Within GFN1-xTB (tight binding), Nb2Mo2SSe7 in P3m1, No. 156 (remark: without LO-TO splitting) is found to have a highest zone-center phonon of 348 cm-1. Sn2CGe in P3m1, No. 156 (uniaxial strain ε = +1% along [0001]) was studied in PBEsol, where its calculated band gap equals 0.00 eV. GaAl4PAs4 in R3m, No. 160 ((0001) biaxial strain, ε = +2%) was studied in PBE, where its energy relative to the unstrained cell equals 8.674 meV/atom and its mean in-plane stress, positive in tension equals 2.927 GPa. Within AM05, antifluorite Li2S in Fm-3m (+1% biaxial strain in the (001) plane) is found to have a lowest optical phonon at the zone centre (negative if imaginary) of 313.5 cm⁻¹, a mean electronic relative permittivity of 3.859, a long-wavelength refractive index (mean over directions) of 1.964 and a birefringence (extraordinary less ordinary index) of -0.003. Experimentally, BN (hexagonal (h-BN), P63/mmc) has a smallest direct gap of 6.4 eV (film, 300 K, photocurrent spectroscopy). Within rVV10, BN in Fmm2, No. 42 is found to have a calculated smallest direct gap of 4.494 eV. Within PBEsol, GeSiO4 in Cm (-3% biaxial strain in the (100) plane) (remark: doubtful) is found to have a hole mass (harmonic mean over directions) of 4.180 m_e. Within MACE-MPA-0 (machine-learned potential), AuCuCd4Sn4 in C2, No. 5 is found to have a lowest optical phonon at the zone centre (negative if imaginary) of 17.38 cm⁻¹. Hg2CrO4 in I4/mmm, No. 139 was studied in revPBE+U, where its density of states within about 0.2 eV of the Fermi level equals 0.315 states/eV per atom, its spin polarisation near the Fermi level equals 57.66 % and its largest spin moment on one atom equals 1.891 μB. When LuH2 (Fm-3m) is measured, a = 5.033 Å (cubic fluorite-type, powder) and the density is 9.22 g/cm³ (fluorite). fluorite-type LuH2 was studied in PBEsol, where its lattice constant a equals 4.963 Å, its density equals 9.615 g/cm³ and its mean distance to the nearest neighbour equals 2.149 Å. CsKCrF6 in F-43m (on the lattice of CsKMoF6) was studied in LDA, where its density of states within about 0.2 eV of the Fermi level equals 0.830 states/eV per atom and its spin polarisation near the Fermi level equals 100 %. Within PBE, ScLaCrGa6 in F-43m, No. 216 (in the SmLaCrGa6 lattice) is found to have a magnetic moment of 0.22 μB/atom. Within PBEsol, Pb3MgSnS5 in I4mm, No. 107 (in the Pb3CdSnS5 lattice) is found to have an electron effective mass of 0.22 m_e. In the lab, MgGa2O4 (Fd-3m) shows a bulk modulus of 192 GPa (spinel, single crystal, 298 K, derived from measured elastic stiffnesses). Within MACE-MPA-0 (machine-learned potential), normal spinel MgGa2O4 is found to have a bulk modulus of 159 GPa. ReMo3S8 in P-6m2, No. 187 was studied in GFN1-xTB (tight binding) (remark: doubtful: it relaxed to a cell whose proportions differ from the given one's by over 8%), where its elastic constant C33 equals 78.69 GPa and its elastic constant C44 equals 5.08 GPa. Zn2CrGe2 in Imm2, No. 44 was studied in PBEsol, where its formation energy equals 0.23 eV/atom. Within PBE, TaPtGe in P4/nmm (at 4 GPa) is found to have a density of states within about 0.2 eV of the Fermi level of 0.672 states/eV per atom. Measurements on unstrained C (diamond, Fd-3m) find a hole mass of 0.75 m_e (298 K). C in Ia-3 (+2.4% biaxial strain in the (110) plane) was studied in PBEsol, where its hole mass (harmonic mean over directions) equals 0.497 m_e, its energy relative to the unstrained cell equals 21.41 meV/atom and its mean in-plane stress, positive in tension equals 24.89 GPa. CsRbCl2 in P-3m1, No. 164 was studied in GW (G0W0@PBE), where its calculated smallest direct gap equals 7.622 eV. Within PBE, a two-dimensional (2D) nanosheet of SnGeRhVTe6 is found to have a largest spin moment on one atom of 1.837 μB. cubic Na3SbSe4 ((001) biaxial strain, ε = +2%) was studied in MACE-MPA-0 (machine-learned potential), where its energy relative to the unstrained cell equals 2.456 meV/atom and its mean in-plane stress, positive in tension equals 0.706 GPa. Experiment gives Pt (Fm-3m) a volume of 15.08 Å³/atom (diffraction). hcp Pt was studied in LDA, where its volume equals 14.8 Å³/atom. Within r²SCAN, YSc2Al3N6 in C2/m (-1% biaxial strain in the (001) plane) is found to have a hole mass (harmonic mean over directions) of 0.464 m_e. Within MACE-MPA-0+D3(BJ) (machine-learned potential), Sb2S3 in C2/m (-3% biaxial strain in the (001) plane) is found to have an energy relative to the unstrained cell of 8.951 meV/atom and a mean in-plane stress, positive in tension of -2.058 GPa. Within PBEsol, ReZn in Pm-3m (on the lattice of MnZn) is found to have a density of states within about 0.2 eV of the Fermi level of 0.705 states/eV per atom, a mean Fermi velocity of 6.420 10⁵ m/s, an elastic constant C11 of 365.4 GPa, an elastic constant C12 of 325.4 GPa and an elastic constant C44 of 242.4 GPa.